We ran LAK on Cs1 In1 Mo2 O8 [P-3m1] and found that its mean electron effective mass is 3.07 electron masses. When Co1 Ga1 Ni1 Ta1 [F-43m] (on the lattice of TaCoNiAl) is calculated with LDA, the net magnetic moment is 0.0 μB per atom. We ran rev-vdW-DF2 on Si9C7 [P3m1] (at 4 GPa) and found that its density of states within about 0.4 eV of the Fermi level is 0.203 states/eV per atom. When Co2 Hf1 Ni1 Si5 [P3m1] is calculated with r²SCAN, the formation energy is -0.4 eV per atom. We ran r²SCAN on spinel MgTi2O4 (-2.4% uniaxial strain along [111]) and found that its lattice constant a is 8.441 Å, its density is 4.068 g/cm³, its mean distance to the nearest neighbour is 1.972 Å, its shortest distance from Ti to its first shell of neighbours is 2.044 Å, its longest distance from Ti to its first shell of neighbours is 2.050 Å and its mean transverse strain is 0.811 %. In experiments on unstrained MgTi2O4 (spinel, Fd-3m), a = 8.474 Å (powder) and the density is 4.05 g/cm³ (pycnometry). When C1 Pb1 V3 [Cmcm] is calculated with OFR2, the volume is 14 Å³ per atom. When ordered Mg0.5Cd0.5Se [Amm2] is calculated with r²SCAN, the onset of strong absorption (10 per μm) is 3.252 eV, the reflectance at 589 nm is 19.51 %, the refractive index at 589 nm is 2.575, the extinction coefficient at 589 nm is 0.122, the refractive index at 193 nm is 2.264 and the extinction coefficient at 193 nm is 1.443. When Cu1 Ru3 Y2 [R-3m] is calculated with r²SCAN, the formation energy is -0.3 eV per atom. When Fe2 Mn1 Pd1 [Fm-3m] (at 20 GPa) is calculated with r²SCAN, the computed band gap is 0.0 eV. We ran PET-OMat-S+D3(BJ) (machine-learned potential) on Al2 As5 In4 P1 [P3m1] and found that its lowest optical phonon at the zone centre (negative if imaginary) is 29.04 cm⁻¹. When Cu1 Fe1 Sb1 [P4/nmm] is calculated with r²SCAN, the elastic constant C13 is 66.76 GPa, the elastic constant C33 is 186.6 GPa, the elastic constant C44 is 47.05 GPa, the largest spin moment on one atom is 2.819 μB, the orbital moment of the most magnetic element is 0.056 μB and the Poisson's ratio (Hill average) is 0.313. Experiment gives it an ordered moment of 1.5 μB (for Fe, neutron powder diffraction). We ran GW (G0W0@r2SCAN) on Ge5 Se1 Sn1 Te5 [Pm] and found that its computed band gap is 0.6 eV.